DFT results

According to r2SCAN+U, Tc2MnBaO6 (Pmc2_1, orthorhombic) has an E_f of -2.1 eV atom⁻¹.
According to DD-r2SCANH with spin-orbit coupling, Ag2NaCsTe2 (P-6m2, hexagonal) has an offset of the lowest direct gap above the band gap computed with DD-r²SCANH of 0.00 eV.
At the DFT-r2SCAN level, Sr2ScOsO6 (I4/m) shows an E_f of -2.8 eV atom⁻¹.
At the DFT-HSE06 level, PbTl4Se3 (I4/mcm, tetragonal) shows a calculated direct band gap of 0.20 eV. Measurements on PbTl4Se3 (tetragonal, P4/ncc) find a band gap of 0.34 eV (single crystal, ellipsometry / UV-vis diffuse reflectance).
At the r2SCAN+rVV10 level, Rb3VO8C (Cm, monoclinic) shows a V/N of 16 Å^3/atom.
At the r2SCAN+rVV10 level, RbTiC2O6 (R-3m, rhombohedral) shows a B_0 of 61 GPa.
At the DFT-PBE level, Rh2RuB2 (R3m, rhombohedral) shows a D_calc of 9.78 g cm⁻³, an E_hull (compound itself excluded from the hull) of 75 meV/atom, a crystal binding energy relative to isolated atoms of 6.39 eV atom⁻¹ and a DOS at the Fermi level of 0.85 per eV per atom.
At the DFT-r2SCAN level, BaReO3 (Pn-3) shows a magnetic moment of 0.0 μB/atom.
At the r2SCAN+rVV10 level, InPb2CsO6 (C2/m, monoclinic) shows a B_0 of 48 GPa.
According to DFT-HSE06, AuTlI2 (P4_2/m, tetragonal) has an E_f of -0.4 eV atom⁻¹.
At the DFT-PBE level, Mn5B3 (I4/mcm, tetragonal) shows a V/N of 9 Å^3/atom.
At the DFT-r2SCAN level, NaCuTiF7 (Imma) (element: Na) shows an E_hull after complete Na extraction of 48 meV/atom.
According to DFT-r2SCAN, Na3NiO3 (P-1) has an E_f of -1.4 eV atom⁻¹.
At the DFT-r2SCAN level, GaPdLu (P-62m, hexagonal) shows a B_0 of 111 GPa.
According to DFT-PBE, TmPt2Sn (Fm-3m) has an E_f of -0.9 eV atom⁻¹.
According to r2SCAN+rVV10, mixed-valence perovskite AuCsBr3 has a D_calc of 5.69 g cm⁻³, an E_hull (compound itself excluded from the hull) of -47 meV/atom and a crystal binding energy relative to isolated atoms of 2.83 eV atom⁻¹.